First-principles data

Ta₁₂GeSe₂₃ (P31m, No. 157) by HSE06+D3(BJ) -> density of electronic states g(E) within roughly 0.4 eV on either side of the Fermi level 0.543 states/eV per atom
Sr3PbO4 (Pm-3m) by SCAN -> me* 0.32 m_e
Ti₂Ru₄SnGe (P4/mmm, No. 123) by PBEsol -> cell volume per atom 14.3 A^3/atom
Rb8K4AsP3 (Imm2) by PBEsol -> formation energy per atom -0.22 eV per atom
La₃AgN (Cmcm, No. 63), Nᵢ×, 30-atom cell by r2SCAN -> density of electronic states g(E) within roughly 0.4 eV on either side of the Fermi level 0.821 states/eV per atom
FeCoHfSi2 (I-4m2), (100) surface, 3.8 Å film by PBEsol -> WF 4.53 eV
titanium diselenide(001) surface (Fd3̄m, No. 227), 10.0 Å film by HSE06 -> theoretical Eg 0.63 eV [expt.: bulk TiSe2 (1T, normal state (1x1x1), P-3m1): band gap = 0.07 eV (300 K, earlier equilibrium experiments)]
rhombohedral indium monoselenide, Cu_Se (site 1 of 2), 1 in 14 by PBEsol (remark: doubtful: it includes the strain energy of another functional's geometry) -> substitution energy 3.14 eV
Fe4CoNi11 (C2/m) by PBEsol -> a 8.576 Å, unit cell dimension b 4.919 Å, cell parameter along the c axis 8.564 Å
NpSb (Fm-3m) by PBEsol -> cell volume per atom 28.6 A^3/atom [expt.: volume = 30.58 Å³/atom (diffraction)]
Cd₄Zn₆Se₃STe₆ (Cm, No. 8) by PBEsol -> formation energy per atom -0.44 eV per atom
CdZnS2 (Cm), neutral S vacancy (site 2 of 4), 32-atom cell by HSE06 -> theoretical largest energy gap near the Fermi level 2.772 eV, theoretical HOMO-LUMO energy gap ΔEHL 2.772 eV
Y2PtPd3In2 (P3m1), Pb substituting for In (next to 6 Pd), 1 in 8 by HSE06 (remark: doubtful: it includes the strain energy of another functional's geometry) -> substitution energy 0.48 eV
Ti₆ZnSn (Pm3̄, No. 200), Va_Sn×, 32-atom cell, from the pure elements by PBEsol -> E_f 3.74 eV
PdCu₄Zn₅, (110)-oriented film, about 8 Å thick, with Al for the outermost Zn by r2SCAN (remark: doubtful) -> density of electronic states g(E) within roughly 0.2 eV on either side of the Fermi level 0.265 states/eV per atom
Hf₃V₂Se₉Te (P3m1, No. 156) by r²SCAN+D3(BJ) -> a 3.666 Å, cell parameter along the c axis 30.81 Å